| Formula | Space group | System | Theory | Remark | Result | experimental value |
|---|---|---|---|---|---|---|
| NaTi$_{2}$CAs | P4mm | ε_[100] = -2.4%, uniaxial | PBEsol | - | volume per atom 18.9 A^3/atom | - |
| WReSe$_{4}$ | P-6m2 | - | rev-vdW-DF2 | - | density of states within about 0.2 eV of the Fermi energy 0.581 states/eV per atom; spin polarisation near the Fermi level 12.69 %; highest spin moment of any atom 0.362 μB | - |
| FeIr$_{2}$Sn$_{3}$ | Cmmm | - | PBEsol | - | mass per unit volume 11.71 g/cm^3; mean nearest-neighbour distance 2.674 Å; length of lattice vector a 5.601 Å; lattice constant b 9.226 Å; lattice parameter c 4.372 Å; average of the 10 shortest interatomic distances from the Ir site 2.727 Å | - |
| arsenic | Pm-3m | - | PBEsol | - | volume per atom 19.6 A^3/atom | As (R-3m): volume 21.53 Å³/atom (diffraction) |
| CdHgZn$_{2}$S$_{4}$ | P3m1 | - | MACE-MPA-0 (machine-learned potential) | - | enthalpy of formation -0.57 eV per atom | - |
| brookite TiO2 | Pbca | -2% uniaxial strain along [001] | PBE | - | maximum first-shell bond length around oxygen 2.072 Å; mean lateral strain ε$_{lat}$ 0.660 % | - |
| demicheleite-(Cl) (bismuth sulfochloride) | - | (001)-plane biaxial strain: +3%, cell clamped out of plane | PBE | - | theoretical direct gap E$_{g}$,dir 1.823 eV | unstrained BiSCl (SbSI type, Pnma): band gap 1.89 eV |
| ZrSnS4 | C2/m | - | PBE+D3(BJ) | - | density of states within about 0.2 eV of the Fermi energy 0.088 states/eV per atom | - |
| NiAg | R-3m | +3% biaxial strain in the (11-20) plane | PBE | - | DOS at E$_{F}$ 1.068 states/eV per atom; ⟨v$_{F}$⟩ 3.188 10⁵ m/s; strain energy per atom 16.88 meV per atom; avg. in-plane stress (+ = tension) 6.229 GPa | - |
| tetragonal barium titanate | P4mm | under biaxial strain of -1% in the (001) plane | PW91 | - | theoretical E$_{gap}$ 1.78 eV | unstrained BaTiO3 (perovskite, P4mm): band gap 3.3 eV (approximate) |
| delta-MoN | P63mc | +1% uniaxial strain along [0001] | PBE | - | length of lattice vector a 5.728 Å; lattice parameter c 5.729 Å; mass per unit volume 8.973 g/cm^3; mean nearest-neighbour distance 2.154 Å; min. Mo–1NN distance 2.138 Å; maximum first-shell bond length around molybdenum 2.238 Å | unstrained MoN (hexagonal): density 9.18 g/cm³ (theoretical (full) density); unstrained MoN (hexagonal, N superlattice, P63mc): a = 5.725, c = 5.608 Å |
| Pb$_{2}$ZrSnO$_{6}$ | Pmm2 | under biaxial strain of +3.6% in the (010) plane | PBEsol | - | length of lattice vector a 4.257 Å; lattice constant b 7.995 Å; lattice parameter c 4.344 Å; mass per unit volume 8.091 g/cm^3; mean nearest-neighbour distance 2.126 Å; min. Zr–1NN distance 1.967 Å | - |
| MoFe$_{3}$Ge$_{4}$ | R3 | - | RPBE | - | magnetic moment per atom 0.59 μB per atom | - |
| lanthanum oxyselenide | P-3m1 | under biaxial strain of -0.5% in the (10-10) plane | PBEsol | - | theoretical direct gap E$_{g}$,dir 2.507 eV | - |
| SrCaHf$_{2}$O$_{6}$ | I-42m | under biaxial strain of -2.4% in the (001) plane | r²SCAN | - | volume per atom 12.8 A^3/atom | - |
| Cr$_{4}$Sn$_{2}$CN | P-3m1 | - | PBE | - | density of states within about 0.2 eV of the Fermi energy 0.812 states/eV per atom; spin polarisation near the Fermi level -15.97 %; highest spin moment of any atom 0.938 μB | - |
| SnGeSe2 | Pm | - | PET-OMat-S (machine-learned potential) | - | K$_{0}$ 33 GPa | - |
| ScZnAlO4 | R3m | - | PBE | - | enthalpy of formation -2.79 eV per atom | - |
| InAlAsSb | Pmm2 | under biaxial strain of -0.5% in the (001) plane | PET-MAD-S 1.6 (machine-learned potential) | - | frequency of the lowest Γ-point optical mode (negative values denote imaginary frequencies) 59.38 cm-1 | - |
| Na$_{2}$CoCrO$_{4}$ | P-3m1 | - | PBE | - | magnetic moment per atom 0.38 μB per atom | - |
| Cu$_{3}$SiTe | Pmmm | - | PBE | - | mass per unit volume 6.386 g/cm^3; mean nearest-neighbour distance 2.427 Å; length of lattice vector a 2.863 Å; lattice constant b 4.584 Å; lattice parameter c 6.862 Å; average of the 6 shortest interatomic distances from the Si site 2.369 Å | - |
| BST50 | P4mm | under biaxial strain of +3% in the (001) plane | WC | doubtful | directionally averaged hole effective mass (harmonic mean) 1.176 mₑ | - |
| titanium nitride | - | - | HSE06 | - | theoretical E$_{gap}$ 0.00 eV | band gap 0 eV (rock-salt (B1), a metal, no gap) |
| GeSc$_{2}$SeTe$_{3}$ | Imm2 | - | PBEsol | - | maximum first-shell bond length around selenium 2.862 Å | - |